DFT results

| Compound | Symmetry | System | Theory | Remark | Result | expt. |
|---|---|---|---|---|---|---|
| gamma-tellurium dioxide | - | +1% uniaxial strain along [001] | DFT-PBEsol | - | reciprocal of the direction-averaged inverse hole effective mass 3.272 m_e; median photon energy of the optical transitions 5.923 eV; energy relative to the unstrained structure 0.087 meV atom⁻¹; longitudinal stress in uniaxial tension (+) or compression (−) 0.376 GPa | - |
| Pb₃NiN₂O | P4/mmm | - | DFT (r2SCAN) | - | D_calc 9.787 g/cm3; average nearest-neighbor distance 2.232 Å; a-axis lattice constant 3.719 Å; mean distance between the Pb site and its first-shell neighbors 2.629 Å | - |
| CdZnGe2As4 | I-4 | +0.8% uniaxial strain along [001] | DFT (r2SCAN) | - | calculated band gap 0.3 eV | - |
| ZrTi₂SnS₈ | P3m1 | - | r2SCAN+rVV10 | - | effective mass of electrons 1.08 m_e | - |
| FePt3Pd8 | P2/m | - | EAM (force field) | - | wavenumber of the lowest-lying optical phonon at the Brillouin zone centre (negative if imaginary) 58.45 1/cm | - |
| Mg₄ZrScFe₂Rh₈ | I4/mmm | - | PET-OMat-S (machine-learned potential) | - | G_H 66.14 GPa; isotropic Young's modulus in the Voigt–Reuss–Hill (VRH) scheme 172.2 GPa; elastic stiffness coefficient c11 215.2 GPa; elastic stiffness coefficient c12 106.7 GPa; elastic stiffness coefficient c13 109.6 GPa; elastic stiffness coefficient c33 219.6 GPa | - |
| Mo3S3Se2Te | Cm | - | r2SCAN+D3(BJ) | - | E_f -0.8 eV/atom | - |
| Hf₃GeO | Cmcm | - | r2SCAN+rVV10 | - | electronic density of states near the Fermi level (within about 0.2 eV) 0.272 states/eV per atom | - |
| NbLi7 | Fm-3m | - | DFT (r2SCAN) | doubtful: a missing or small moment may come from starting with too little spin, or none | electronic density of states near the Fermi level (within about 0.2 eV) 1.490 states/eV per atom | - |
| gallium phosphide (GaP) | Pa3̄ | - | DFT-PBEsol | - | average volume per atom 18 A^3/atom | GaP (F-43m): volume = 20.24 Å³/atom (diffraction) |
| Hg₂Zn₃S₄Se | I4̄m2 | - | DFT-PBEsol | doubtful | mean high-frequency relative permittivity 8.830; isotropically averaged refractive index n(λ → ∞) 2.972 | - |
| Pd₂CoSn₄ | C2/m | -3% biaxial strain in the (001) plane | DFT (r2SCAN) | - | average volume per atom 20 A^3/atom | - |
| Zr₂B₃ | Cmcm | +1% uniaxial strain along [001] | hybrid DFT (HSE06) | - | average volume per atom 12 A^3/atom | - |
| TlAlPAs | Cm | on the lattice of InAlPAs | hybrid DFT (HSE06) | - | calculated minimum vertical band gap 1.087 eV | - |
| Y₄HfZr₃O₁₄ | R3̄m | -1.5% biaxial strain in the (0001) plane | DFT-PBEsol | - | energy relative to the unstrained structure 6.158 meV atom⁻¹; average in-plane normal stress (+ tensile, − compressive) -5.040 GPa | - |
| krypton (Kr) | Im3̄m | - | PBEsol+D3(BJ) | - | calculated minimum vertical band gap 7.151 eV | Kr (solid, Fm-3m): band gap = 11.7 eV (from Wannier series limit, n=2 and 3 lines, optical exciton series) |
| Mg₇MnO₈ | P4/mmm | - | rigid-ion Morse (force field) | - | elastic stiffness coefficient c44 100.5 GPa; Voigt-Reuss-Hill Poisson ratio ν_VRH 0.250; polycrystalline longitudinal sound velocity 8.789 km/s; v_t (polycrystal) 5.073 km/s; θ_D^el 786.2 K | - |
| Ni₂Cu₂InSn | P6̄m2 | - | DFT-PBEsol | - | average volume per atom 14 A^3/atom | - |
| Cs₃KO₈ | C2 | - | AM05 | - | electronic density of states near the Fermi level (within about 0.4 eV) 1.268 states/eV per atom | - |
| NbMo3Se7Te | P3m1 | +2% biaxial strain in the (0001) plane, other dimensions held | HSE06+D3(BJ) | - | calculated band gap 0.0 eV | - |
| GaAlSe₂ | P6̄m2 | - | PET-OMAD-S+D3(BJ) (machine-learned potential) | - | wavenumber of the lowest-lying optical phonon at the Brillouin zone centre (negative if imaginary) 26.97 1/cm | - |
| NbIrAgAl | P42/mmc | on the lattice of NbIrCuAl | DFT (r2SCAN) | - | reflectivity R(λ = 589 nm) 50.42 %; refractive index n (λ = 589 nm) 3.594; optical constant k at λ = 589 nm 2.809; refractive index n (λ = 193 nm) 2.087; optical constant k at λ = 193 nm 2.307 | - |
| MnFe₆Co | Pmm2 | - | PET-OMat-S (machine-learned potential) | - | average volume per atom 11 A^3/atom | - |
| Zr₅W₃ | P4/mmm | on the lattice of Ta5W3 | DFT-PBEsol | - | electronic density of states near the Fermi level (within about 0.2 eV) 1.410 states/eV per atom | - |